First-principles data

Crystal	Symmetry	System	Functional	Remark	Result	measured
MoSnPb	Ima2	-	r²SCAN	-	formation energy per atom 0.23 eV per atom	-
AgSn	P2/m	-	rev-vdW-DF2	doubtful: it includes the strain energy of another functional's geometry	formation energy per atom 0.15 eV per atom	-
Mn5SbAs4	Immm	-	LDA	doubtful: it includes the strain energy of another functional's geometry	formation energy per atom 0.08 eV per atom	-
ZrTe2S6	C2/m	-3% biaxial strain in the (001) plane	r2SCAN+D3(BJ)	-	E_strained − E_unstrained 11.12 meV per atom; avg. in-plane stress (+ = tension) -2.604 GPa	-
AgGeSiAs2P	P1	-	SG4	-	atomic volume 21.6 A^3/atom	-
Pb4CdTe5	R-3m	-	GFN1-xTB (tight binding)	-	softest optical mode frequency at q = 0 (negative if unstable) 44.90 1/cm	-
SnPtTe4	Imma	-	PET-OMAD-S (machine-learned potential)	-	formation energy per atom -0.20 eV per atom	-
CaCo2Si2	I4/mmm	+3% uniaxial strain along [110]	HSE06	-	atomic volume 14.9 A^3/atom	-
wurtzite GaAs	P63mc	-	MS1	-	atomic volume 23.2 A^3/atom	GaAs (F-43m): volume = 22.59 Å³/atom (diffraction)
2H delafossite CuAlO2	-	-3.6% biaxial strain in the (11-20) plane, other dimensions held	WC	-	E_strained − E_unstrained 47.93 meV per atom; avg. in-plane stress (+ = tension) -23.31 GPa	-
MgV2O6	C2/m	+1.6% biaxial strain in the (001) plane	r²SCAN	doubtful: this method may have relaxed the cell to another structure than the given one	theoretical energy gap 2.90 eV	-
SrSi2	R-3m	-	PET-OMat-S (machine-learned potential)	-	θ_D^el 403.1 K	SrSi2 (P4332): Debye temperature = 380 K (polycrystal, from elastic constants, quoted from Hashimoto et al.)
ScIn3S6	R3	-	PBEsol	-	K_0 82 GPa	-
CaYZn2Ge2	P-3m1	-	PBEsol	-	average DOS within approximately ±0.2 eV of the Fermi level 0.381 states/eV per atom; G_H 45.75 GPa; E_VRH 111.9 GPa; elastic stiffness constant C11 168.7 GPa; elastic stiffness constant C12 39.74 GPa; elastic stiffness constant C13 41.13 GPa	-
Pt5Ga	Cmmm	-	PET-OMAD-S (machine-learned potential)	-	atomic volume 14.8 A^3/atom	-
V3GaO8	Cm	-2.4% uniaxial strain along [010]	PBEsol	without LO-TO splitting	top zone-centre optical mode 926 1/cm	-